Task: estimate the r2SCAN+D4 result for Mg4Se5Zn [R3m].
Answer: average electron effective mass 0.20 m_0

Task: estimate the r²SCAN result for chalcopyrite CuGaTe2 (+1% [100] uniaxial strain) (remark: without LO-TO splitting).
Answer: highest optical phonon frequency at Γ 204 cm-1

Q: What does GFN1-xTB (tight binding) give for As6Ga5In [P31m] (+3% [11-20] uniaxial strain) (remark: without LO-TO splitting)?
A: The highest optical phonon frequency at Γ is 237 cm-1.

Q: What does GGA-PBEsol give for Be2Li2PSb [P4mm] (remark: doubtful: two programs disagree under PBEsol)?
A: The κL (⊥ c, 300 K) is 6.024 W/mK.

Task: estimate the rev-vdW-DF2+SOC result for Co2GeMn [Fm-3m] (uniaxial ε_[111] = +1.6%, ε⊥ = 0).
Answer: magnetization M 1.25 μ_B/atom
In the lab, Co2GeMn (Fm-3m) shows a net moment of 1.25 μB/atom (at 5 K, by SQUID magnetometry, on a polycrystal).

Q: What does PET-OMAD-S (machine-learned potential) give for Au2BaMgO8V2 [P-3]?
A: The average volume per atom is 13.5 A^3/atom.

Q: What does GLLB-SC give for ScBiSe3 [P21/m]?
A: The average electron effective mass is 0.87 m_0.

Task: estimate the mBJ result for BaCrO6SrTa [F-43m] (remark: not the ground state).
Answer: calculated electronic band gap 2.87 eV

Task: estimate the GGA-PBEsol result for Ga3Y2Zn [P3m1].
Answer: heat of formation -0.66 eV atom⁻¹

Q: What does LDA+U give for SrFe2O6 [P-31m] (remark: not the ground state)?
A: The average volume per atom is 11.9 A^3/atom.

Task: estimate the GGA-PBEsol result for MgSSeTe2Zn3 [Pmm2].
Answer: longitudinal acoustic velocity (polycrystalline average) 4.144 km/s, transverse acoustic velocity vT in polycrystalline form 2.132 km/s and Debye temperature from elastic constants 242.4 K

Task: estimate the r2SCAN+D3(BJ)-ATM result for V5Zn [Cmmm].
Answer: heat of formation 0.00 eV atom⁻¹

Q: What does GGA-PBEsol give for Sc2TeS [P63/mmc] (remark: without LO-TO splitting)?
A: The highest optical phonon frequency at Γ is 356 cm-1.

Task: estimate the HSE06+BSE result for B2BaMgO5 [C2] (+0.5% isotropic strain within the (100) plane).
Answer: electron–hole binding energy of the lowest direct excitonic state 0.909 eV, spectral position of the lowest-energy bright exciton 5.493 eV and BSE refractive index at 589 nm 1.744

Task: estimate the GGA-PBEsol result for La2MgO6Si [R-3].
Answer: average volume per atom 10.9 A^3/atom

Task: estimate the LAK result for HfTe2 [P63mc] (-2% biaxial strain in the (0001) plane).
Answer: DOS within ~0.2 eV of EF 0.246 states/eV per atom